Computed values

Calculations on NiWO4 [P2/c] (spins alternating (001) planes) with r2SCAN yield a calculated band gap of 2.1 eV. As measured, NiWO4 (wolframite, P2/c) has a band gap of 2.97 eV.

With TPSS, we obtain for TaMoTe4 [P-6m2, hexagonal] a density of states within about 0.2 eV of the Fermi level of 0.541 states/eV per atom.

With HSE06@PBE, we obtain for Sn3GeO8 [P2] (+2% uniaxial strain along [010], other dimensions held) a calculated smallest direct gap of 2.821 eV.

Calculations on SnHfO4 [Cmmm] with PET-MAD-S 1.6 (machine-learned potential) yield a volume of 12 Å³/atom.

With HSE06@PBE, we obtain for a 2D sheet of GeBiSbTe4 an ionization energy of 5.2 eV.

Calculations on NbHfN2 [P-6m2, hexagonal] with LAK yield a density of states within about 0.2 eV of the Fermi level of 0.486 states/eV per atom and a mean Fermi velocity of 5.556 10⁵ m/s.

Calculations on ZrHf3N2 [Amm2, orthorhombic] with PBEsol yield a formation energy of -1.4 eV/atom.

With PET-OMAD-S (machine-learned potential), we obtain for cubic SrTiO3 [Pm-3m] (-3% uniaxial strain along [001]) a volume of 12 Å³/atom. In experiments on unstrained SrTiO3 (Pm-3m), the volume is 11.91 Å³/atom (diffraction).

With PBEsol, we obtain for Ti5Si3C [P63/mcm, hexagonal] (+0.5% biaxial strain in the (0001) plane) a calculated band gap of 0.0 eV.

Calculations on Mo7W [P2/m, monoclinic] with PBEsol yield a shortest distance from Mo to its first shell of neighbours of 2.708 Å and a longest distance from Mo to its first shell of neighbours of 2.716 Å.

With MACE-MPA-0 (machine-learned potential), we obtain for Al4CoPt [P4/mmm, tetragonal] a volume of 16 Å³/atom.

Calculations on Al3ScO6 [R3, rhombohedral] with MACE-MPA-0 (machine-learned potential) yield a lowest optical phonon at the zone centre (negative if imaginary) of 225.6 cm⁻¹.

With rev-vdW-DF2, we obtain for Zr3HfSe8 [I-42m, tetragonal] a calculated band gap of 0.6 eV.

With PBE+D3(BJ), we obtain for Ga8Te3Se3S2 [Cm, monoclinic] a hole mass (harmonic mean over directions) of 0.227 m_e.

Calculations on NaCuO [P4/mmm] with MACE-MPA-0 (machine-learned potential) yield a volume of 15 Å³/atom. Experimentally, NaCuO (I4/m) has a volume of 15.31 Å³/atom (diffraction).

With GW (G0W0 from PBEsol), we obtain for cubic BZO [Pm-3m, cubic] a calculated band gap of 4.7 eV. Experimentally, it has a band gap of 4.93 eV (powder, diffuse reflectance).

With GLLB-SC, we obtain for GeSi3 [P3m1, trigonal] a calculated smallest direct gap of 1.138 eV.

Calculations on SnCdNa2Se4 [C2/m, monoclinic] (-2.25% biaxial strain in the (010) plane) with GLLB-SC yield a calculated smallest direct gap of 1.307 eV.

With PBE+U, we obtain for Sr2MnF6 [Cmce] a formation energy of -3.7 eV/atom.

Calculations on Ga2SbPAs2 [I-4m2, tetragonal] with r2SCAN yield a calculated band gap of 0.0 eV.

With HSE06@PBE, we obtain for CdKCsSe2 [P-4m2, tetragonal] (on the lattice of CsKMgSe2) a calculated smallest direct gap of 2.235 eV.

With PBEsol, we obtain for Ga2PSb [P-4m2, tetragonal] (+3% biaxial strain in the (001) plane) a strain normal to the (001) plane of -2.702 %.

With MACE-MPA-0 (machine-learned potential), we obtain for Co8NbTa2Ti [R3m, rhombohedral] a formation energy of -0.2 eV/atom.

With optB88-vdW, we obtain for monoclinic Cu2GeS3 [Cc] a formation energy of -0.5 eV/atom. Experimentally, Cu2GeS3 (Cc) has a formation enthalpy of -213.7 kJ/mol (298 K, EMF).